First-principles data

Pb3ZrNb2O9 in P4mm, -0.8% uniaxial strain along [001] by DFT (PBEsol) -> volume per atom 14 Å³/atom
ordered Si1.5Ge1.5N4 in R3, No. 146 by PBE+D3(BJ) -> m_e* 0.35 m0
rock-salt GaN in Fm-3m, No. 225 by DFT (PBEsol) (remark: without LO-TO splitting) -> highest optical phonon frequency at Γ 242 cm-1; vs measured: GaN (F-43m): highest zone-centre phonon = 552 cm⁻¹
O9 Pb3 Sn1 Ti2 in Cm, No. 8, +1% uniaxial strain along [010] by BLYP (remark: doubtful: the cell may not be fully relaxed) -> m_e* 1.25 m0